First-principles data

Task: estimate the HSE03 result for a 2D slab of PbCdO<sub>2</sub> (under an in-plane biaxial strain of -2%).
Answer: theoretical smallest direct gap 3.537 eV

Q: What does rev-vdW-DF2 give for 1T-tantalum diselenide in P-3m1, #164 ((0001) in-plane biaxial strain of -1.5%)?
A: The lowest zone-centre optic mode frequency (negative when imaginary) is 152.9 1/cm.

Task: estimate the DFT-PBE result for Ni<sub>3</sub>FeB<sub>3</sub> in Cc, #9.
Answer: distance from iron to the closest atom in its first coordination shell 2.039 Å and longest Fe–neighbour distance in the first coordination sphere 2.154 Å

Task: estimate the DFT-PBE result for TiGeO4 in Cmmm (on the lattice of SnGeO4).
Answer: Θ<sub>D</sub> (elastic) 668.5 K

Q: What does PET-MAD-S 1.6 (machine-learned potential) give for zincblende indium antimonide in F-43m, #216 (uniaxially strained by -1% along [111])?
A: The lowest zone-centre optic mode frequency (negative when imaginary) is 176.0 1/cm.

Task: estimate the RPBE+D3 result for B3 aluminum phosphide (at 1.5 gigapascals).
Answer: theoretical smallest direct gap 3.503 eV
In experiments on AlP (cubic, F-43m) at ambient pressure, the smallest direct gap is 3.6 eV (4.2 K, at Γ point).

Q: What does PET-OMAD-S (machine-learned potential) give for Cu2Sb in P4/nmm (+1.5% biaxial strain in the (001) plane, other dimensions held)?
A: The energy relative to the unstrained structure is 4.198 meV per atom and the half-trace of the in-plane stress tensor (compression negative) is 2.725 GPa.

Task: estimate the MACE-MPA-0 (machine-learned potential) result for NiIrGe in Amm2, #38.
Answer: bulk modulus B<sub>0</sub> 211 GPa

Q: What does vdW-DF give for copper(II) bromide in P-3m1, #164?
A: The lowest zone-centre optic mode frequency (negative when imaginary) is 50.24 1/cm.

Task: estimate the DFT (LDA) result for B1 aluminum nitride.
Answer: volume 8.1 Å³ per atom
Experiment gives AlN (P63mc) a volume of 10.43 Å³/atom (diffraction).

Task: estimate the B3LYP result for cesium selenide in P6<sub>3</sub>/mmc, #194.
Answer: theoretical E<sub>g</sub> 3.52 eV

Task: estimate the vdW-DF-cx result for ordered W<sub>0.75</sub>Mo<sub>0.25</sub>S<sub>2</sub> in Imm2, #44 (uniaxially strained by -2% along [100]).
Answer: theoretical E<sub>g</sub> 0.84 eV
When W0.75Mo0.25S2 (alloy, P63/mmc) is measured, the optical gap is 1.9 eV (1 layer, reflectance contrast at room temperature).